PBE+D3(BJ) gives Cd2PCl in R3m, #160 a ρ_calc of 4.385 g/cm^3, an average nearest-neighbor distance of 2.538 Å, a lattice parameter a of 4.310 Å, a cell parameter along the c axis of 20.57 Å and a ⟨d⟩ from the P site to its 4 NNs of 2.485 Å. DFT (LDA) predicts that Zn2AsBr in R3m (+0.75% shear strain between [0001] and [1-100]) has an average nearest-neighbor distance of 2.396 Å, a min. Zn–1NN distance of 2.311 Å and a maximum first-shell Zn–neighbour separation r_max of 2.343 Å. DFT-r2SCAN predicts that Li12Mn4SO11 in Amm2, #38 (remark: not the ground state; doubtful: it includes the strain energy of another functional's geometry) has a formation enthalpy of -2.0 eV atom⁻¹. PET-OMAD-S (machine-learned potential) predicts that MgSiN2 in P3m1, #156 has a bulk elastic modulus of 157 GPa. In the lab, MgSiN2 (Pna21) shows a bulk modulus of 184 GPa (powder). DFT-PBE predicts that w-BN in P63mc has a ρ_calc of 3.450 g/cm^3, an average nearest-neighbor distance of 1.567 Å, a lattice parameter a of 2.555 Å, a cell parameter along the c axis of 4.225 Å and a ⟨d⟩ from the B site to its 4 NNs of 1.571 Å. Experimentally, it has a density of 3.49 g/cm³ (w-BN, wurtzite-like) and a = 2.55 Å (wurtzite, 300 K). MACE-MPA-0 (machine-learned potential) gives TiSi2O6 in C2, #5 ((100) in-plane biaxial strain of +0.5%) an energy difference ΔE with respect to the unstrained lattice of 0.174 meV atom⁻¹ and a mean in-plane stress (negative in compression) of 0.358 GPa. DFT (LDA) predicts that CrCoCl3Br3 in R3, #146 (remark: doubtful: it includes the strain energy of another functional's geometry) has a formation enthalpy of -1.0 eV atom⁻¹. PET-OMat-S (machine-learned potential) predicts that Co2SiGe in Pmc2_1, #26 (-1.6% uniaxial strain parallel to [100]) has a volume per atom of 12 Å³ per atom. PW91 predicts that NaLiBa6N2 in P-6m2 (+3% biaxial strain in the (0001) plane, other dimensions held) has a mean density of states in a window of roughly ±0.2 eV centred on EF of 0.755 states/eV per atom. DFT-PBEsol predicts that Ta3NiSi4 in Pm, #6 ((001) in-plane biaxial strain of -3%) has an energy difference ΔE with respect to the unstrained lattice of 17.29 meV atom⁻¹ and a mean in-plane stress (negative in compression) of -6.776 GPa. SevenNet-0 (machine-learned potential) predicts that In3Ga2P3As2 in R3m, #160 (pressure: 4 GPa) has a volume per atom of 24 Å³ per atom. rev-vdW-DF2 predicts that α-SnSe (+0.75% shear, axes [001] and [100]) has a hole conductivity effective mass (directional harmonic mean) of 0.266 m_0, an energy difference ΔE with respect to the unstrained lattice of 0.071 meV atom⁻¹ and a shearing stress of 0.119 GPa. When unstrained SnSe (orthorhombic, Pnma) is measured, the hole mass is 0.15 m_e (density-of-states).